RuSbAs (Pmn2₁); PET-OMat-S (machine-learned potential); mean atomic volume 19.5 A^3/atom
ordered Ge₀.₈₁₂₅Si₀.₁₈₇₅ (P3m1); GGA-PBEsol; mean atomic volume 22.2 A^3/atom
TiTaSi2 (R-3m), -1% biaxial strain in the (0001) plane; GGA-PBE; mean atomic volume 16.7 A^3/atom
Gd2SeTe (R-3m); SevenNet-l3i5 (machine-learned potential); mean atomic volume 27.6 A^3/atom
BaSr₂Ge₃O₉ (P4/mmm); r²SCAN; mean atomic volume 11.4 A^3/atom
ordered Mg₀.₂₅Zn₀.₇₅O (P3m1), (101̄0)-plane biaxial strain: -0.75%; GGA-PBE; mean atomic volume 12.3 A^3/atom
Nb₃WSe₈ (Cmmm), P = 6 GPa; PET-MAD-S 1.6 (machine-learned potential); mean atomic volume 21.7 A^3/atom
V3S4 (P63/m), -0.8% uniaxial strain along [11-20]; GGA-PBE; mean atomic volume 16.5 A^3/atom; vs observed: unstrained V3S4 (P63/m): volume 16.99 Å³/atom (295 K, diffraction)
TiMo₂CrB₄ (Amm2); PET-OMat-S (machine-learned potential); mean atomic volume 9.9 A^3/atom
ordered Ba₀.₅Sr₀.₅TiO₃ (Cm), uniaxially strained by -0.5% along [100]; rigid-ion Morse (force field) (remark: doubtful); mean atomic volume 12.4 A^3/atom
ordered Zn₀.₂₅Cd₀.₇₅O (P4̄3m), (111)-plane biaxial strain: -0.5%; GGA-PBE; mean atomic volume 15.6 A^3/atom
Fe2CoNi (R3m); GGA-PBE; mean atomic volume 11.4 A^3/atom
1T-NbTe2 (P-3m1); PBE+D3(BJ); mean atomic volume 25.0 A^3/atom; vs observed: NbTe2 (C2/m): volume 26.20 Å³/atom (diffraction)
BaPI (Cc), (010)-plane biaxial strain: +0.8%; PET-OMat-S (machine-learned potential); mean atomic volume 37.4 A^3/atom
Pb₃HfZr₂O₉ (P3m1), (0001)-plane biaxial strain: +3%; SevenNet-l3i5 (machine-learned potential); mean atomic volume 15.6 A^3/atom
low cristobalite (silica); revPBE+D3(BJ); mean atomic volume 12.9 A^3/atom; vs observed: volume 14.27 Å³/atom (296 K, diffraction)
fluorite-type cobalt disilicide; SCAN; mean atomic volume 12.5 A^3/atom; vs observed: volume 12.87 Å³/atom (diffraction)
GeSiN₂O (Cm), (001)-plane biaxial strain: -1.5%; GGA-PBE; mean atomic volume 12.9 A^3/atom
BaSeS (Cc); GGA-PBEsol; mean atomic volume 30.6 A^3/atom
AsTe (Fm3̄m); SevenNet-l3i5 (machine-learned potential); mean atomic volume 26.2 A^3/atom
AlMoNi6 (P-6m2), at 2.5 GPa; PET-OMat-S (machine-learned potential); mean atomic volume 11.4 A^3/atom
In₅AlAs₆ (P4̄m2), P = 6 GPa; AM05; mean atomic volume 25.5 A^3/atom
aluminum tantalate (Cmc2₁); MACE-MPA-0 (machine-learned potential); mean atomic volume 12.2 A^3/atom; vs observed: AlTaO4 (C2/m): volume 11.73 Å³/atom (diffraction)
Ga2Al4NAs5 (P3m1); GFN1-xTB (tight binding); mean atomic volume 20.7 A^3/atom
B2 cobalt aluminide; GGA-PBEsol; mean atomic volume 11.2 A^3/atom
nevskite (BiSe) (P-3m1), +0.5% biaxial strain in the (0001) plane; PBE+D3(BJ); mean atomic volume 29.1 A^3/atom; vs observed: unstrained BiSe (Fm-3m): volume 26.87 Å³/atom (diffraction)
half-Heusler TaFeSb; r²SCAN; mean atomic volume 17.3 A^3/atom
PdNi₂Si₆ (I4/mmm), P = 4.5 GPa; GGA-PBEsol; mean atomic volume 13.6 A^3/atom
Ag₂MnN₂ (P3̄m1); PW91; mean atomic volume 12.3 A^3/atom
Sc₂PCl₃ (P4/mmm), uniaxially strained by +1.5% along [110]; GGA-PBEsol; mean atomic volume 22.0 A^3/atom
W3MoO12 (I4mm), at 6 GPa; GGA-PBEsol; mean atomic volume 13.4 A^3/atom
PdCo₂B (Pnma); GGA-PBEsol; mean atomic volume 10.1 A^3/atom